DFT results

r2SCAN predicts that Am₂O₂BrCl (P4mm, #99) has a maximum site-projected spin moment of 6.016 μ_B.
sX-LDA gives 1T-WS₂ (P-3m1, #164) a calculated VBM–CBM gap of 0.00 eV. In experiments on WS2 (2H, P63/mmc), the band gap is 1.35 eV.
LDA gives AuZn5 (F-43m) a density of electronic states g(E) within roughly 0.2 eV on either side of the Fermi level of 0.338 states/eV per atom.
HSE06 gives RuWPtAl (F-43m, #216) a density of electronic states g(E) within roughly 0.2 eV on either side of the Fermi level of 0.739 states/eV per atom and a mean Fermi speed of 3.206 10⁵ m/s.
HSE06 gives Ga2Al2B3As7 (R3m) (-1.5% biaxial strain in the (0001) plane) a calculated VBM–CBM gap of 1.04 eV.
MACE-MPA-0 (machine-learned potential) predicts that Au₇Al₃ (C2/m, #12) has a volume of 17.2 Å^3/atom.
PBEsol gives BaMn₂NP (Cmcm, #63) (pressurized to 10 GPa) (remark: not the ground state) a longest N–neighbour distance in the first coordination sphere of 1.784 Å and a volume change of -6.675 %.
r2SCAN gives Sc₂HfIn (P4/mmm, #123) a volume of 22.8 Å^3/atom.
TASK gives CdHg2SSe2 (Imm2) a calculated smallest valence-to-conduction band gap at the same k-point of 0.654 eV.
HSE06 predicts that Sc₂Pd₂Pb (P4/mbm, #127) (remark: doubtful) has a density of electronic states g(E) within roughly 0.2 eV on either side of the Fermi level of 0.357 states/eV per atom.
PET-OMat-S (machine-learned potential) predicts that MnFe₂In₃ (P4/mmm, #123) (remark: not the ground state) has a softest optical mode frequency at q = 0 (negative if unstable) of 65.64 1/cm.
PBEsol gives Ga₂O₃ (P6₃/mmc, #194) a B0 of 203 GPa. In the lab, Ga2O3 (β, C2/m) shows a bulk modulus of 185 GPa (Voigt average from measured single-crystal stiffnesses).
PBEsol gives FeGaO3 (P63/mmc) (spins parallel) a maximum site-projected spin moment of 4.062 μ_B. Experiment gives FeGaO3 (Pc2_1n, Pna21) an ordered moment of 3.9 μB (for Fe, Fe1 site).
MACE-MPA-0+D3(BJ) (machine-learned potential) predicts that BaIn2O4 (R-3m) (on the lattice of BaBi2O4) has a B0 of 21 GPa.
SCAN predicts that NaBaAgHfS4 (P-421m) (remark: doubtful: it includes the strain energy of another functional's geometry) has a relative energy vs. I-4 ordering of 7.359 meV atom⁻¹.
r2SCAN predicts that Cu₄RuAl₅ (P4/mmm, #123) has a density of electronic states g(E) within roughly 0.2 eV on either side of the Fermi level of 0.193 states/eV per atom, a Hill-averaged shear modulus GH of 73.38 GPa, an aggregate Young's modulus Y (VRH) of 189.0 GPa, an elastic tensor component C11 of 209.8 GPa, an elastic tensor component C12 of 123.5 GPa and an elastic tensor component C13 of 111.0 GPa.